We ran HSE06 on N(C) in YScCS (P6_3mc, hexagonal) (1 in 8) and found that its theoretical widest gap in the density of states around EF is 0.485 eV and its theoretical electronic gap between occupied and empty levels is 0.000 eV.

We ran HSE06 on Te substituting for Sb (site 2 of 2) in Al2PSb (R3m) (1 in 8) and found that its theoretical widest gap in the density of states around EF is 0.973 eV and its theoretical electronic gap between occupied and empty levels is 0.000 eV.

When Ag4TiTe4 (I-42m) is calculated with GW (G₀W₀@PBEsol), the theoretical widest gap in the density of states around EF is 2.036 eV and the theoretical electronic gap between occupied and empty levels is 2.036 eV.

We ran HSE06 on Pb substituting for Ca in cubic CaSiO3 perovskite (Pm-3m) (7.14% Pb) and found that its theoretical widest gap in the density of states around EF is 5.662 eV and its theoretical electronic gap between occupied and empty levels is 5.662 eV.

When Co(P) in Zn2PN3 (Cmc2_1, orthorhombic) (1 in 6) is calculated with HSE06, the theoretical widest gap in the density of states around EF is 1.894 eV and the theoretical electronic gap between occupied and empty levels is 1.894 eV. As measured, Zn2PN3 (Cmc21) has an optical gap of 3.7 eV (at an unstated temperature, by diffuse reflectance spectroscopy, on a powder).

When CaZnSbH (R3m) is calculated with HSE06, the theoretical widest gap in the density of states around EF is 0.861 eV and the theoretical electronic gap between occupied and empty levels is 0.861 eV.

When Si(C) in β-CdC2O4 (25% Si) is calculated with HSE06, the theoretical widest gap in the density of states around EF is 4.075 eV and the theoretical electronic gap between occupied and empty levels is 4.075 eV.

When neutral V(Si) (site 3 of 3) in a sheet of SiAs (36-atom cell) is calculated with HISS+SOC, the theoretical widest gap in the density of states around EF is 1.091 eV and the theoretical electronic gap between occupied and empty levels is 0.895 eV.

When Sc(W) in a sheet of WSe2 (14.3% Sc) is calculated with HSEsol (remark: doubtful), the theoretical widest gap in the density of states around EF is 0.905 eV, the total magnetic moment per cell is 0.500 Bohr magnetons and the largest on-site spin moment is 0.062 Bohr magnetons.

We ran HSE06 on a neutral Ga vacancy (site 3 of 3) in InGa2P3 (P2) (24-atom cell) and found that its theoretical widest gap in the density of states around EF is 1.550 eV and its theoretical electronic gap between occupied and empty levels is 0.000 eV.

When Sn(Si) in orthorhombic MgSiN2 (1 in 8) is calculated with LDA, the theoretical widest gap in the density of states around EF is 3.469 eV and the theoretical electronic gap between occupied and empty levels is 3.469 eV. In experiments on undoped MgSiN2 (Pna21), the band gap is 5.6 eV (X-ray emission and absorption).

We ran HISS on vanadium replacing Pt (site 3 of 3) in a sheet of Pt2S3Se (1 in 12) and found that its theoretical widest gap in the density of states around EF is 1.902 eV, its theoretical electronic gap between occupied and empty levels is 1.902 eV, its total magnetic moment per cell is 1 Bohr magnetons and its largest on-site spin moment is 1.117 Bohr magnetons.